Calculated properties

## Li2Al2SiGe3O12 (P1), +1.6% uniaxial strain along [100], other dimensions held
DFT (PBE) results
energy relative to the unstrained cell: 1.602 meV/atom
uniaxial stress, positive in tension: 3.365 GPa

## Ga<sub>2</sub>AsCl (Pmn2<sub>1</sub>, no. 31), under +3.38% shear between [001] and [010]
DFT (PBEsol) results
mean distance to the nearest neighbour: 2.425 Å
shortest distance from Ga to its first shell of neighbours: 2.357 Å
longest distance from Ga to its first shell of neighbours: 2.879 Å

## lutetium gold germanide (LuAuGe) (P6<sub>3</sub>mc, no. 186)
AM05 results
volume: 19.4 Å³ per atom
measured: volume 19.68 Å³/atom (diffraction)

## ScV<sub>2</sub>N<sub>2</sub>Br (P-6m2, no. 187)
optB88-vdW results
formation energy: -1.12 eV per atom

## W<sub>3</sub>O<sub>5</sub>S<sub>4</sub> (Amm2, no. 38)
rSCAN results
remark: doubtful: it includes the strain energy of another functional's geometry
formation energy: -1.25 eV per atom

## manganese gallate (MnGa<sub>2</sub>O<sub>4</sub>) (Fd-3m, no. 227)
r2SCAN meta-GGA results
volume: 10.9 Å³ per atom

## TaWAs<sub>2</sub>Cl<sub>2</sub> (P-6m2, no. 187), at a pressure of 6 GPa
r²SCAN+D3(BJ) results
volume: 17.4 Å³ per atom

## HfTiGeSi3 (C2)
PET-OMat-S (machine-learned potential) results
remark: without LO-TO splitting
highest zone-center phonon frequency: 368 cm⁻¹

## Al<sub>2</sub>NP (R3m, no. 160)
PET-MAD-S 1.6 (machine-learned potential) results
remark: without LO-TO splitting
highest zone-center phonon frequency: 675 cm⁻¹

## ordered Ge<sub>0.2</sub>Si<sub>0.8</sub>C (I-4, no. 82)
SevenNet-l3i5 (machine-learned potential) results
bulk modulus: 196 GPa

## intermetallic CuAl<sub>3</sub> (P6<sub>3</sub>/mmc, no. 194)
PET-OMAD-S (machine-learned potential) results
volume: 15.5 Å³ per atom

## intermetallic Li<sub>2</sub>PbIn (Cmcm, no. 63)
PET-MAD-S 1.6 (machine-learned potential) results
volume: 21.0 Å³ per atom